First-principles data

DFT (r2SCAN) gives Cu₂ZnGeSe₄ (CZGSe) (P-42c, #112) a calculated band gap of 0.00 eV. As measured, Cu2ZnGeSe4 (phase not stated) has a band gap of 1.57 eV (300 K, direct, average or recommended value). DFT (r2SCAN) gives ThUAs₂ (R-3m, #166) a mean atomic volume of 26.4 A^3/atom. DFT (PBE) predicts that Li₂ZrS₃ (C2/m, #12) has a mean atomic volume of 18.2 A^3/atom. DFT (r2SCAN) gives K2CmF6 (Immm) an elastic shear modulus of 20 GPa and a modulus of elasticity in tension of 52 GPa. r²SCAN+U predicts that Rb2LiFeO4 (Cmc21) has a calculated minimum vertical gap between the valence and conduction bands of 0.92 eV. r²SCAN+U gives Cs₂HgTiF₆ (Fm-3m, #225) a volumetric mass density of 4.69 g/cm3 and a decomposition energy (negative if stable) of 87 meV per atom. r²SCAN+U gives orthorhombic LuFeO₃ (Pnma, #62) a ΔHf of -2.84 eV per atom. r²SCAN+U gives NiGaVO₅ (C2/c, #15) a lowest energy among non-FM spin configurations, referenced to FM of -6 meV per magnetic atom. DFT (PBE) gives Sr₂ErRuO₆ double perovskite a mean atomic volume of 13.8 A^3/atom. Experimentally, Sr2ErRuO6 (P21/c) has a volume of 13.54 Å³/atom (diffraction). r²SCAN+D4 predicts that Ir4Se3Br6 (P1) has a magnetization M of 0.00 Bohr magnetons per atom. hybrid DFT (HSE06) gives AgCoCl3 (P3m1) a calculated minimum vertical gap between the valence and conduction bands of 1.65 eV. r²SCAN+rVV10 gives Ag₃I₂Br (Immm, #71) a mean atomic volume of 26.5 A^3/atom. r²SCAN+rVV10 gives Ba₂(C₂O₄)F₂ (C2/m, #12) a volumetric mass density of 4.11 g/cm3, a decomposition energy (negative if stable) of 58 meV per atom and an energy of cohesion of 5.97 eV per atom. DFT (PBE) predicts that CaFe2O4 (I-4) has a magnetization M of 0.00 Bohr magnetons per atom. DFT (r2SCAN) gives KGdGeTe₄ (P2₁, #4) a volumetric mass density of 5.10 g/cm3, a decomposition energy (negative if stable) of 22 meV per atom and an energy of cohesion of 3.49 eV per atom. r²SCAN+U gives Pb₂CoTaO₆ (Imm2, #44) a volumetric mass density of 9.67 g/cm3 and a decomposition energy (negative if stable) of 105 meV per atom. DFT (r2SCAN) predicts that Y₄Th₂HfO₁₂ (P-1, #2) has a mean atomic volume of 14.3 A^3/atom. DFT (r2SCAN) predicts that Pd₂BeAl (Fm-3m, #225) has a magnetization M of 0.00 Bohr magnetons per atom. r²SCAN+U predicts that Fe2O3 (Cmc21) has a mean atomic volume of 15.9 A^3/atom. Measurements on Fe2O3 (R-3c) find a volume of 10.06 Å³/atom (diffraction). DFT (r2SCAN) gives SrNi(CN)4 (C2/m) a magnetization M of 0.00 Bohr magnetons per atom. DFT (PBE) predicts that KCu₂VS₄ (Ama2, #40) has a ΔHf of -0.84 eV per atom. DFT (PBEsol) gives Ce₂Ir₅B₂ (R-3m, #166) a Hubbard-I f-to-conduction-band excitation energy of 1.0 eV. r²SCAN+U predicts that layered perovskite dipotassium manganese tetrafluoride has a volumetric mass density of 3.02 g/cm3 and a decomposition energy (negative if stable) of 0 meV per atom. As measured, it has a density of 3 g/cm³ (K2NiF4 type, pycnometry). DFT (r2SCAN) predicts that NaFe2O4 (P2/m) has a mean atomic volume of 11.5 A^3/atom.